Calculated properties

Task: estimate the PET-MAD-S 1.6 (machine-learned potential) result for In₃Ga₂As₃Sb₂ [I4̄m2].
Answer: elastic constant C44 35.97 GPa, Poisson's ratio (Hill average) 0.279, Vickers hardness (empirical estimate) 4.092 GPa, longitudinal speed of sound in a polycrystal 3.999 km/s, transverse speed of sound in a polycrystal 2.213 km/s and elastic Debye temperature 240.1 K

Experimentally, SiC (R3m) has a volume of 10.33 Å³/atom (diffraction).
Q: What does GFN1-xTB (tight binding) give for 4H-silicon carbide (relaxed from P63mc)?
A: The volume is 11 Å³ per atom.

Q: What does LDA give for LiNbO3-type zinc metagermanate [R3c] (remark: doubtful: it includes the strain energy of another functional's geometry)?
A: The formation energy is -1.9 eV per atom.

Q: What does PBEsol give for Pt₅Ni₃ [Cmmm] (magnetic ordering: ferromagnetic)?
A: The formation energy is -0.1 eV per atom.

Q: What does HSE06 give for ScCr₂Ge₂ [I4/mmm] (remark: without LO-TO splitting)?
A: The highest zone-center phonon is 300 cm⁻¹.

Task: estimate the PBEsol result for BaCaSnO₄ [Cmc2₁].
Answer: volume 15 Å³ per atom

Task: estimate the LDA result for In₅GaAl₂N₄P₄ [Pm] (remark: doubtful: it includes the strain energy of another functional's geometry).
Answer: formation energy -0.4 eV per atom

Q: What does PBEsol give for Sc₃NiZn₂ [P3̄m1] (pressure: 12 GPa)?
A: The volume is 15 Å³ per atom.

Q: What does r2SCAN+D3(BJ) give for BaAgLiSe₂ [Cmme] (remark: doubtful: it includes the strain energy of another functional's geometry)?
A: The formation energy is -1.3 eV per atom.

Q: What does MACE-MPA-0 (machine-learned potential) give for Pt4NiHg [P4/mmm]?
A: The formation energy is 0.0 eV per atom.

Q: What does SevenNet-0 (machine-learned potential) give for CeAg₃Bi₂ [P3̄m1]?
A: The formation energy is -0.2 eV per atom.

Task: estimate the MS1 result for Co₃Al₂Si [P3̄m1].
Answer: density of states within about 0.2 eV of the Fermi level 0.326 states/eV per atom, spin polarisation near the Fermi level 55.34 % and largest spin moment on one atom 0.659 μB